{"compound": "rutile GeO2", "space_group": "P42/mnm", "system": "+3% biaxial strain in the (100) plane", "method": "DFT (PBEsol)", "calculated band-gap energy [eV]": 1.19, "lab value": "unstrained GeO2 (rutile, P42/mnm): band gap 4.68 eV"}
{"compound": "B19 CdMg", "method": "DFT (PBEsol)", "Debye temperature derived from elastic moduli [K]": 243.3}
{"compound": "CaZn2P2 (calcium zinc phosphide)", "space_group": "P-3m1, no. 164", "method": "DFT (PBEsol)", "calculated Eg (direct) [eV]": 1.018}
{"compound": "rock-salt ZrC", "space_group": "Fm-3m", "method": "DFT (PBE)", "volume [Å3/atom]": 13.0, "lab value": "volume 12.98 Å³/atom (298 K, diffraction)"}
{"compound": "Hg4Se3Te", "space_group": "P-43m, no. 215", "method": "Stillinger-Weber (force field)", "transverse sound velocity vt of the polycrystalline aggregate [km/s]": 1.455, "Debye temperature derived from elastic moduli [K]": 157.5}
{"compound": "α-H2Mg", "method": "HSE06@PBE", "calculated band-gap energy [eV]": 4.79}
{"compound": "bcc Li", "system": "under biaxial strain of +1.6% in the (001) plane", "method": "DFT (PBEsol)", "volume [Å3/atom]": 20.2, "lab value": "unstrained Li (Im-3m): volume 21.05 Å³/atom (20 K, diffraction)"}
{"compound": "TaNbC (tantalum niobium carbide)", "space_group": "P3m1, no. 156", "method": "DFT (PBE)", "remark": "doubtful", "Fermi-surface average of vF [10⁵ m/s]": 3.249}
{"compound": "CNNb3", "space_group": "R3m, no. 160", "system": "in the unit cell of Zr3CN", "method": "DFT (PBE)", "density of states within about 0.2 eV of the Fermi energy [states/eV per atom]": 0.714}
{"compound": "N2SiZn", "space_group": "P3m1, no. 156", "system": "under biaxial strain of +2% in the (0001) plane", "method": "PET-OMat-S (machine-learned potential)", "volume [Å3/atom]": 11.1}
{"compound": "antifluorite K2Te", "method": "PET-MAD-S 1.6 (machine-learned potential)", "volume [Å3/atom]": 45.2, "lab value": "volume 46.50 Å³/atom (diffraction)"}
{"compound": "SnGeO4", "space_group": "Cmmm", "method": "DFT (PBEsol)", "ΔHf [eV atom⁻¹]": -1.71}